Calculated properties

SrCaPt3O8 [R3m, no. 160], -2.4% [11-20] uniaxial strain | PET-OMAD-S (machine-learned potential) | cell volume per atom 13.5 A^3/atom
Pb2HfTiO6 [P4mm, no. 99] | DFT (PBE) | cell volume per atom 14.0 A^3/atom
cassiterite (SnO2), (001) plane strained biaxially by -1% | rigid-ion Morse (force field) | cell volume per atom 11.8 A^3/atom; vs measured: unstrained SnO2 (P42/mnm): volume 11.92 Å³/atom (diffraction)
Li2InSn [P63/mmc], at 2 GPa | r2SCAN meta-GGA | cell volume per atom 22.2 A^3/atom